Simulation summary

compound & space group & system & functional & result & measured \\
\hline
Co2PtPdSi4 & Pm, no. 6 & - & PBEsol & near-Fermi-level density of states (DOS, window half-width ≈ 0.4 eV) 0.275 states/eV per atom & - \\
ScGaAl2As4 & I4/mmm, no. 139 & oxygen substituting for arsenic (next to 2 Al, 2 Ga and 2 Sc), 1 of 16 replaced & LDA & near-Fermi-level density of states (DOS, window half-width ≈ 0.4 eV) 0.312 states/eV per atom & - \\
TaWMo2N4 & P3m1, no. 156 & boron substituting for nitrogen (next to 3 Mo and 3 W), doped with 25% boron & PBEsol & near-Fermi-level density of states (DOS, window half-width ≈ 0.4 eV) 0.281 states/eV per atom & - \\
TaNbN & P3m1 & neutral Nb vacancy, 27-atom cell & LDA & near-Fermi-level density of states (DOS, window half-width ≈ 0.4 eV) 0.405 states/eV per atom & - \\
LiCoAs & P4/nmm, no. 129 & neutral arsenic-on-cobalt antisite defect, periodic cell with 24 atoms & LDA & near-Fermi-level density of states (DOS, window half-width ≈ 0.4 eV) 0.598 states/eV per atom & - \\
CdI2-type FeI2 & - & silver substituting for iron, doped with 11.1% silver & LDA & near-Fermi-level density of states (DOS, window half-width ≈ 0.4 eV) 1.121 states/eV per atom; spin polarisation near the Fermi level -66.42 %; total magnetization of the cell 32.91 μB; maximum site-projected spin moment 3.450 μB & - \\
Ni & Fm-3m, no. 225 & - & r²SCAN & near-Fermi-level density of states (DOS, window half-width ≈ 0.4 eV) 1.167 states/eV per atom; spin polarisation near the Fermi level -76.41 %; maximum site-projected spin moment 0.787 μB & ordered moment = 0.6 μB (for Ni, reduced to saturation at 0 K) \\
Mo5B2Si & Fmmm & Ge substituting for Si, 1 in 4 & PBEsol & near-Fermi-level density of states (DOS, window half-width ≈ 0.4 eV) 0.621 states/eV per atom & - \\
TaSiC2 & P3m1, no. 156 & niobium substituting for tantalum, 1 of 9 replaced & r²SCAN & near-Fermi-level density of states (DOS, window half-width ≈ 0.4 eV) 0.395 states/eV per atom & - \\
Zr4H7O & P-43m, no. 215 & neutral zirconium self-interstitial, periodic cell with 24 atoms & PBE & near-Fermi-level density of states (DOS, window half-width ≈ 0.4 eV) 0.248 states/eV per atom & - \\
TiTaNb2N4 & P3m1, no. 156 & zirconium substituting for tantalum, 1 of 4 replaced & PBEsol & near-Fermi-level density of states (DOS, window half-width ≈ 0.4 eV) 0.316 states/eV per atom & - \\
L12 ScPd3 & - & aluminum substituting for palladium, 1 of 24 replaced & PBEsol & near-Fermi-level density of states (DOS, window half-width ≈ 0.4 eV) 0.332 states/eV per atom & - \\